{"compound": "tetragonal AgZnCrF6", "space_group": "P42nm, #102", "method": "PBE+U", "a-axis length [Å]": 5.029, "length of lattice vector c [Å]": 9.725}
{"compound": "monoclinic Li2H2SeO5", "space_group": "P21, #4", "method": "DFT-PBEsol", "a-axis length [Å]": 5.624, "lattice constant b [Å]": 4.941, "length of lattice vector c [Å]": 8.449, "calculated density [g/cm3]": 2.586, "mean nearest-neighbour distance [Å]": 1.515, "angle between the a and c axes of the conventional cell [degrees]": 106.9, "expt.": "a = 5.58, b = 5.028, c = 8.452 Å (diffraction, on the paper's own axes), density = 2.565 g/cm³"}
{"compound": "full-Heusler FeCo2In", "system": "uniaxial strain ∥ [111]: -2%", "method": "DFT-PBEsol", "a-axis length [Å]": 5.865, "calculated density [g/cm3]": 9.502, "mean nearest-neighbour distance [Å]": 2.487, "shortest In–X distance (X in the first shell) [Å]": 2.516, "largest In–ligand distance in the first coordination shell [Å]": 2.548, "mean transverse strain ε_trans [%]": 0.546, "expt.": "unstrained FeCo2In (Fm-3m): a = 5.716 Å (diffraction)"}
{"compound": "tetragonal BaHfZn2", "space_group": "P4/mmm, #123", "method": "DFT-PBEsol", "a-axis length [Å]": 3.420, "length of lattice vector c [Å]": 7.729, "calculated density [g/cm3]": 8.205, "mean nearest-neighbour distance [Å]": 2.964, "shortest Hf–X distance (X in the first shell) [Å]": 2.812, "largest Hf–ligand distance in the first coordination shell [Å]": 2.812}
{"compound": "rhombohedral Li4PCl", "space_group": "R-3m, #166", "system": "biaxially strained by +2% in the (0001) plane", "method": "DFT-PBEsol", "a-axis length [Å]": 4.290, "length of lattice vector c [Å]": 20.96, "calculated density [g/cm3]": 1.404, "mean nearest-neighbour distance [Å]": 2.464, "shortest P–X distance (X in the first shell) [Å]": 2.345, "largest P–ligand distance in the first coordination shell [Å]": 2.509}
{"compound": "HfZrGe2O8", "space_group": "Pmmm", "method": "DFT-PBE", "a-axis length [Å]": 3.092, "lattice constant b [Å]": 6.668, "length of lattice vector c [Å]": 6.716, "calculated density [g/cm3]": 6.512, "mean nearest-neighbour distance [Å]": 1.989, "shortest Hf–X distance (X in the first shell) [Å]": 2.038}
{"compound": "CsCoF3", "space_group": "C2", "method": "PBE+U", "a-axis length [Å]": 10.89, "lattice constant b [Å]": 6.295, "length of lattice vector c [Å]": 8.463, "angle between the a and c axes of the conventional cell [degrees]": 115.5}
{"compound": "rock-salt ScN", "space_group": "Fm-3m, #225", "method": "DFT-PBE", "a-axis length [Å]": 4.518, "calculated density [g/cm3]": 4.247, "mean nearest-neighbour distance [Å]": 2.259, "shortest N–X distance (X in the first shell) [Å]": 2.259, "largest N–ligand distance in the first coordination shell [Å]": 2.259, "expt.": "a = 4.502 Å (rocksalt), density = 4.21 g/cm³ (cubic, theoretical density)"}
{"compound": "orthorhombic GeSi3", "space_group": "Fmm2, #42", "system": "uniaxial strain ∥ [001]: -1%", "method": "DFT-PBEsol", "a-axis length [Å]": 3.890, "lattice constant b [Å]": 9.499, "length of lattice vector c [Å]": 9.470, "calculated density [g/cm3]": 2.978, "mean nearest-neighbour distance [Å]": 2.363, "shortest Ge–X distance (X in the first shell) [Å]": 2.383}
{"compound": "monoclinic La2YLuO6", "space_group": "Pm, #6", "method": "DFT-PBE", "a-axis length [Å]": 6.225, "lattice constant b [Å]": 3.890, "length of lattice vector c [Å]": 6.346, "calculated density [g/cm3]": 6.904, "mean nearest-neighbour distance [Å]": 2.250, "angle between the a and c axes of the conventional cell [degrees]": 93.49}
{"compound": "hexagonal Y2SSe2", "space_group": "P-6m2, #187", "system": "biaxially strained by +2% in the (0001) plane", "method": "DFT-PBEsol", "a-axis length [Å]": 4.411, "length of lattice vector c [Å]": 8.907, "calculated density [g/cm3]": 4.069, "mean nearest-neighbour distance [Å]": 2.764, "shortest Y–X distance (X in the first shell) [Å]": 2.547, "largest Y–ligand distance in the first coordination shell [Å]": 3.003}
{"compound": "orthorhombic Mg2ZnO3", "space_group": "Pmmm, #47", "system": "3 GPa", "method": "DFT-PBEsol", "a-axis length [Å]": 2.979, "lattice constant b [Å]": 4.205, "length of lattice vector c [Å]": 8.927, "calculated density [g/cm3]": 4.811, "mean nearest-neighbour distance [Å]": 2.096, "shortest O–X distance (X in the first shell) [Å]": 2.077}
{"compound": "MnP-type PtGe", "space_group": "Pnma", "system": "+0.8% biaxial strain in the (001) plane", "method": "DFT-r2SCAN", "a-axis length [Å]": 5.823, "lattice constant b [Å]": 3.747, "length of lattice vector c [Å]": 6.064, "calculated density [g/cm3]": 13.44, "mean nearest-neighbour distance [Å]": 2.487, "shortest Ge–X distance (X in the first shell) [Å]": 2.487, "expt.": "PtGe (Pnma): a = 5.75, b = 3.72, c = 6.11 Å (powder, X-ray diffraction, on the paper's own axes)"}
{"compound": "monoclinic MoWB8", "space_group": "C2/m, #12", "system": "uniaxial strain ∥ [001]: +1.2%", "method": "DFT-PBEsol", "a-axis length [Å]": 7.581, "lattice constant b [Å]": 2.943, "length of lattice vector c [Å]": 7.690, "calculated density [g/cm3]": 7.171, "mean nearest-neighbour distance [Å]": 1.872, "shortest B–X distance (X in the first shell) [Å]": 1.787}
{"compound": "orthorhombic BaCo2Ge2O7", "space_group": "Cmcm, #63", "method": "PBE+U", "a-axis length [Å]": 13.40, "lattice constant b [Å]": 8.278, "length of lattice vector c [Å]": 6.795}
{"compound": "hexagonal Ga2TeS", "space_group": "P-6m2, #187", "system": "biaxially strained by -0.75% in the (0001) plane", "method": "PBE+D3(BJ)", "a-axis length [Å]": 3.820, "length of lattice vector c [Å]": 16.08, "calculated density [g/cm3]": 4.888, "mean nearest-neighbour distance [Å]": 2.465, "shortest S–X distance (X in the first shell) [Å]": 2.412, "largest S–ligand distance in the first coordination shell [Å]": 2.412}
{"compound": "orthorhombic HfWO5", "space_group": "Pmn21, #31", "system": "uniaxial strain ∥ [001]: -0.5%", "method": "DFT-r2SCAN", "a-axis length [Å]": 3.844, "lattice constant b [Å]": 3.930, "length of lattice vector c [Å]": 13.14, "calculated density [g/cm3]": 7.401, "mean nearest-neighbour distance [Å]": 1.887, "shortest W–X distance (X in the first shell) [Å]": 1.764}
{"compound": "tetragonal Fe5Co2PtNi2", "space_group": "P4mm, #99", "method": "DFT-r2SCAN", "a-axis length [Å]": 2.727, "length of lattice vector c [Å]": 16.08, "calculated density [g/cm3]": 9.853, "mean nearest-neighbour distance [Å]": 2.481}
{"compound": "β-SbO2", "system": "uniaxial strain ∥ [100]: +3%", "method": "DFT-PBEsol", "a-axis length [Å]": 12.43, "lattice constant b [Å]": 4.840, "length of lattice vector c [Å]": 5.382, "calculated density [g/cm3]": 6.531, "mean nearest-neighbour distance [Å]": 2.013, "shortest Sb–X distance (X in the first shell) [Å]": 1.978, "expt.": "SbO2 (C2/c): a = 12.057, b = 4.835, c = 5.384 Å (single crystal, single-crystal X-ray diffraction, on the paper's own axes); unstrained SbO2 (cervantite, Pna21): density = 6.64 g/cm³ (synthetic)"}
{"compound": "tetragonal LiLaMo2O8", "space_group": "I-4, #82", "system": "4 GPa", "method": "DFT-PBEsol", "a-axis length [Å]": 5.197, "length of lattice vector c [Å]": 11.05, "calculated density [g/cm3]": 5.184, "mean nearest-neighbour distance [Å]": 1.879}
{"compound": "orthorhombic TaNbMo2Al12", "space_group": "Pmmm, #47", "system": "biaxially strained by -1.5% in the (001) plane", "method": "DFT-r2SCAN", "a-axis length [Å]": 3.734, "lattice constant b [Å]": 7.545, "length of lattice vector c [Å]": 8.468, "calculated density [g/cm3]": 5.495, "mean nearest-neighbour distance [Å]": 2.646, "shortest Mo–X distance (X in the first shell) [Å]": 2.604}
{"compound": "Nb2SeTe3", "system": "two-dimensional structure, +0.8% uniaxial strain along the shortest lattice vector", "method": "DFT-PBEsol", "a-axis length [Å]": 3.569, "lattice constant b [Å]": 6.198, "mean nearest-neighbour distance [Å]": 2.668, "thickness d from the bottommost to the topmost atom [Å]": 3.750, "shortest Se–X distance (X in the first shell) [Å]": 2.557, "largest Se–ligand distance in the first coordination shell [Å]": 2.563}
{"compound": "rhombohedral Hf2Zr3O10", "space_group": "R-3m, #166", "system": "6 GPa", "method": "DFT-PBE", "a-axis length [Å]": 3.578, "length of lattice vector c [Å]": 43.82, "calculated density [g/cm3]": 8.107, "mean nearest-neighbour distance [Å]": 2.183, "shortest O–X distance (X in the first shell) [Å]": 2.172, "largest O–ligand distance in the first coordination shell [Å]": 2.209}
{"compound": "monoclinic Cd2SSe", "space_group": "Cm, #8", "system": "biaxially strained by -0.5% in the (100) plane", "method": "DFT-PBE", "a-axis length [Å]": 15.87, "lattice constant b [Å]": 4.259, "length of lattice vector c [Å]": 10.14, "calculated density [g/cm3]": 5.058, "mean nearest-neighbour distance [Å]": 2.590, "shortest Se–X distance (X in the first shell) [Å]": 2.644}
{"compound": "cubic Mg8Fe4B", "space_group": "Fd-3m, #227", "method": "DFT-PBE", "a-axis length [Å]": 12.17}
{"compound": "tetragonal MgZr2N3Cl", "space_group": "P4/mmm, #123", "method": "DFT-PBEsol", "a-axis length [Å]": 3.165, "length of lattice vector c [Å]": 9.459, "calculated density [g/cm3]": 4.982, "mean nearest-neighbour distance [Å]": 2.213}
{"compound": "hexagonal Ti", "space_group": "P6/mmm, #191", "system": "8 GPa", "method": "DFT-PBE", "a-axis length [Å]": 4.478, "length of lattice vector c [Å]": 2.775, "calculated density [g/cm3]": 4.949, "mean nearest-neighbour distance [Å]": 2.648, "shortest Ti–X distance (X in the first shell) [Å]": 2.585, "largest Ti–ligand distance in the first coordination shell [Å]": 2.934, "expt.": "Ti (α, hexagonal close-packed, P63/mmc) at ambient pressure: density = 4.51 g/cm³ (298 K); Ti (ω, hexagonal, P6/mmm) at ambient pressure: a = 4.625, c = 2.813 Å (298 K)"}
{"compound": "trigonal HgZnSe2", "space_group": "P3m1, #156", "method": "DFT-r2SCAN", "a-axis length [Å]": 4.169, "length of lattice vector c [Å]": 34.63, "calculated density [g/cm3]": 6.751, "mean nearest-neighbour distance [Å]": 2.530, "shortest Se–X distance (X in the first shell) [Å]": 2.441, "largest Se–ligand distance in the first coordination shell [Å]": 2.650}
{"compound": "trigonal In2GaAsSb2", "space_group": "P3m1, #156", "method": "DFT-PBE", "a-axis length [Å]": 4.488, "length of lattice vector c [Å]": 11.02, "calculated density [g/cm3]": 5.338, "mean nearest-neighbour distance [Å]": 2.696}
{"compound": "tetragonal Cd6ZnS7", "space_group": "I-4m2, #119", "method": "DFT (LDA)", "a-axis length [Å]": 4.022, "length of lattice vector c [Å]": 40.18, "calculated density [g/cm3]": 4.926, "mean nearest-neighbour distance [Å]": 2.460}
{"compound": "cubic LiCd3", "space_group": "Fm-3m, #225", "system": "3 GPa", "method": "DFT-r2SCAN", "a-axis length [Å]": 6.684, "calculated density [g/cm3]": 7.657, "mean nearest-neighbour distance [Å]": 2.894, "mean distance between the lithium site and the 8 closest atoms [Å]": 2.894}
{"compound": "tetragonal HfTiO4", "space_group": "I-4m2, #119", "system": "biaxially strained by -0.8% in the (001) plane", "method": "DFT-PBEsol", "a-axis length [Å]": 3.854, "length of lattice vector c [Å]": 10.15, "calculated density [g/cm3]": 6.396, "mean nearest-neighbour distance [Å]": 1.975, "shortest Hf–X distance (X in the first shell) [Å]": 2.008, "largest Hf–ligand distance in the first coordination shell [Å]": 2.152, "expt.": "unstrained HfTiO4 (Pbcn): density = 7.21 g/cm³"}